Pd2InAs in Pmn2_1 by PET-OMAD-S (machine-learned potential) (remark: without LO-TO splitting) → top zone-centre optical mode 229 1/cm
3R-MoS2 in R3m by vdW-DF-C09 (remark: without LO-TO splitting) → top zone-centre optical mode 462 1/cm; vs lab value: MoS2 (P63/mmc): highest zone-centre phonon 470 cm⁻¹ (300 K, infrared reflectivity)
Hg6SeS2Te3 in P31m by Stillinger-Weber (force field) (remark: without LO-TO splitting) → top zone-centre optical mode 325 1/cm
β-SbO2 in C2/c, +3% uniaxial strain along [100] by GGA-PBEsol (remark: without LO-TO splitting) → top zone-centre optical mode 754 1/cm
NaO3I in P2_13 by GGA-PBEsol (remark: without LO-TO splitting) → top zone-centre optical mode 773 1/cm
wurtzite InAs in P63mc by r²SCAN+rVV10 (remark: without LO-TO splitting) → top zone-centre optical mode 215 1/cm; vs lab value: InAs (P63mc): highest zone-centre phonon 217.2 cm⁻¹ (nanostructure, 78 K, Raman scattering)
SrPbTiSnO6 in Pmm2, at the lattice parameters of BaSrTiSnO6 by MACE-MPA-0 (machine-learned potential) (remark: without LO-TO splitting) → top zone-centre optical mode 695 1/cm
zinc-blende AlSb by GGA-PBE (remark: without LO-TO splitting) → top zone-centre optical mode 305 1/cm; vs lab value: highest zone-centre phonon 319 cm⁻¹ (infrared reststrahlen reflectivity)
rutile TiO2 in P42/mnm, +3% biaxial strain in the (100) plane, other dimensions held by DFT-LDA (remark: without LO-TO splitting) → top zone-centre optical mode 752 1/cm; vs lab value: unstrained TiO2 (rutile, P42/mnm): highest zone-centre phonon 826 cm⁻¹ (Raman)
HfPtS2Se2 in Imm2 by GGA-PBE (remark: without LO-TO splitting) → top zone-centre optical mode 334 1/cm
FeAlO3 in R32 by MACE-MPA-0 (machine-learned potential) (remark: not the ground state; without LO-TO splitting) → top zone-centre optical mode 555 1/cm
B2 CoFe, under an applied pressure of 3 GPa by GGA-PBEsol (remark: without LO-TO splitting) → top zone-centre optical mode 264 1/cm